Pb3Al2F12 (P21/c): calculated and measured properties

Volume
- calculated, r2SCAN: 13.4 Å³/atom
- lab: 13.47 Å³/atom (293 K, diffraction)